Calculated properties

wurtzite HgTe; PET-MAD-S 1.6 (machine-learned potential); volume: 35.6 A^3/atom; vs lab value: HgTe (F-43m): volume 33.85 Å³/atom (diffraction)